Computed values

At the DFT (PBEsol) level, Ga7N2P5 [I-4m2, #119] shows a volume of 17 Å³/atom.
According to DFT (PBEsol), YTiMoIr2 [I-4m2, #119] has a volume of 19 Å³/atom.
When CB4Cl6O (R3m) at ambient pressure is measured, the volume is 22.69 Å³/atom (292 K, diffraction). According to rev-vdW-DF2, CB4Cl6O [R3m] (at 1 GPa) has a volume of 20 Å³/atom.
According to rev-vdW-DF2, HfPt2S2Se4 [P-3m1, #164] has a volume of 22 Å³/atom.
At the r²SCAN+D3(BJ) level, C6H12N2PdS4 [P-1] (at 3 GPa) shows a volume of 9 Å³/atom.
At the SG4 level, Mg4RhPdGe2 [P-6m2] shows a volume of 17 Å³/atom.
According to r²SCAN+rVV10, MnS6F2 [C2/m, #12] (in the ferromagnetic phase) has a volume of 18 Å³/atom.
According to DFT (PBEsol), LaLuCu2O5 [Cm, #8] has a volume of 13 Å³/atom.
According to PET-MAD-S 1.6+D3(BJ) (machine-learned potential), HgBe3S3Te [P3m1, #156] has a volume of 19 Å³/atom.
At the MACE-MPA-0 (machine-learned potential) level, Ge4SnO5 [I4] shows a volume of 15 Å³/atom.
At the PET-OMat-S (machine-learned potential) level, MnZnSc4Se8 [F-43m] shows a volume of 25 Å³/atom.
According to r²SCAN+rVV10, Ta5W2 [C2/m] has a volume of 17 Å³/atom.
According to HSE06+D3, ZrPt2S6 [C2/m, #12] (-1% strain applied along the [010] axis) has a volume of 20 Å³/atom.
According to MACE-MPA-0 (machine-learned potential), CuAg2N [C2/m, #12] has a volume of 14 Å³/atom.
At the DFT (PBEsol) level, ordered GaP0.4As0.2Sb0.4 [I-4m2, #119] ((001) biaxial strain, ε = -1%) shows a volume of 24 Å³/atom.
According to PET-OMAD-S (machine-learned potential), MgAg2SiTe4 [I-42m, #121] (-1% strain applied along the [110] axis) has a volume of 30 Å³/atom.
At the HSE06 hybrid DFT level, Pb4GeSe2Te3 [I4mm] shows a volume of 32 Å³/atom.
According to r2SCAN meta-GGA, ordered In0.8Al0.2P0.2As0.8 [Imm2, #44] has a volume of 27 Å³/atom.
According to MACE-MPA-0 (machine-learned potential), Co2Pt2NiAl5 [Amm2] (-1.2% uniaxial strain along [010]) has a volume of 13 Å³/atom.
According to vdW-DF-cx, NbW4 [I4/m, #87] has a volume of 16 Å³/atom.
According to DFT (PBEsol), ordered Ga0.2Al0.8Sb [I-4m2, #119] has a volume of 29 Å³/atom.
According to DFT (PBEsol), NbTa3Co7Cu [P3m1, #156] has a volume of 12 Å³/atom.
At the r2SCAN meta-GGA level, CsBiSSe [R3m, #160] shows a volume of 32 Å³/atom.
At the DFT (PBEsol) level, Sc4AlC2Pb [P-6m2, #187] shows a volume of 18 Å³/atom.